Formula	Space group	System	Method	Remark	Highest zone-center phonon [cm-1]	lab value
trigonal In4Al2PBi5	P3m1	-	DFT (PBEsol)	without LO-TO splitting	295	-
cubic MgPtCuGa	F-43m	-	DFT (PBEsol)	without LO-TO splitting	298	-
Mg2PbGeP4	I-4	-	MACE-MPA-0 (machine-learned potential)	without LO-TO splitting	340	-
Al5As3Se3	Pmm2	-	DFT (r2SCAN)	without LO-TO splitting	425	-
wurtzite GaN	P63mc	+2.25% shear strain between [1-100] and [11-20]	PET-MAD-S 1.6 (machine-learned potential)	without LO-TO splitting	682	unstrained GaN (P63mc): highest zone-centre phonon 692 cm⁻¹ (300 K, inelastic x-ray scattering)
chalcopyrite MgGeP2	-	biaxial ε∥ = +2%, (100) plane	SevenNet-0 (machine-learned potential)	without LO-TO splitting	326	-
orthorhombic SrCaMgAsBi	Cmc2_1	-	PET-OMAD-S (machine-learned potential)	without LO-TO splitting	260	-
orthorhombic TaRh2	Cmcm	-	hybrid DFT (HSE06)	without LO-TO splitting	242	-
tetragonal NiSn4	I4/mmm	-	MACE-MPA-0 (machine-learned potential)	without LO-TO splitting	168	-
rhombohedral ordered Hg0.25Zn0.75Se0.5Te0.5	R3m	ε_[1-100] = -1%, uniaxial	Stillinger-Weber (force field)	without LO-TO splitting	313	-
monoclinic ordered ZnYCuAs1.5P0.5	Cm	biaxial ε∥ = +2%, (001) plane	DFT (r2SCAN)	without LO-TO splitting	281	-
orthorhombic Ge3Al5	Cmmm	-	DFT (PBEsol)	without LO-TO splitting	278	-
cubic BaSrSn	F-43m	-	AM05	without LO-TO splitting	103	-
VAs	I41md	-	DFT (r2SCAN)	without LO-TO splitting	298	-
CdIn2SiN4	I-42m	-	DFT (PBEsol)	without LO-TO splitting	771	-
ilmenite-type LiNbO3	R-3	under +3% shear between [1-100] and [11-20]	DFT (r2SCAN)	without LO-TO splitting	790	unstrained LiNbO3 (R-3): highest zone-centre phonon 738 cm⁻¹ (powder, Raman scattering)
cubic CaSiO3 perovskite	-	[001] axis strained by +2%, remaining dimensions unchanged	rigid-ion Morse (force field)	without LO-TO splitting	813	-
orthorhombic SrMg2Se3	Immm	-	PET-MAD-S 1.6 (machine-learned potential)	without LO-TO splitting	250	-
rhombohedral ordered Ba0.8Ca0.2S	R-3m	-	hybrid DFT (HSE06)	without LO-TO splitting	276	-
W2MoSnC4	P3m1	-	hybrid DFT (HSE06)	without LO-TO splitting	753	-
hexagonal AgCl	P6_3mc	-	DFT (r2SCAN)	without LO-TO splitting	199	AgCl (Fm-3m): highest zone-centre phonon 119 cm⁻¹ (25 K, far-infrared reflection)
tetragonal Zr5Co	P4/mmm	-	hybrid DFT (HSE06)	without LO-TO splitting	213	-
RbSrAs	P4/nmm	-	DFT (r2SCAN)	without LO-TO splitting	158	-
In3Al3As2Sb4	P3m1	-	DFT (PBEsol)	without LO-TO splitting	345	-
triclinic NaCuHgGeSSe3	P1	constrained to the NaCuHgSnSSe3 lattice	SevenNet-0 (machine-learned potential)	without LO-TO splitting	317	-
tetragonal CdSiBi2	I-42d	ε_[100] = +2%, uniaxial	optPBE-vdW	without LO-TO splitting	274	-
ZnIn2Cl4	C2/m	-	r2SCAN+rVV10	without LO-TO splitting	267	-
tetragonal BeZn3O4	I-42m	-	r2SCAN+D3(BJ)	without LO-TO splitting	686	-
rhombohedral Pd2CuSn4	R-3m	ε_biax = +1.6% in the (10-10) plane, all other strains zero	MACE-MPA-0 (machine-learned potential)	without LO-TO splitting	175	-
monoclinic BiS2	C2/c	-	DFT (r2SCAN)	without LO-TO splitting	460	-
Pt3Pd3Ag3In2Si	Cmm2	-	DFT (PBEsol)	without LO-TO splitting	310	-
Pb2GeSn	P3m1	-	PET-OMAD-S (machine-learned potential)	without LO-TO splitting	173	-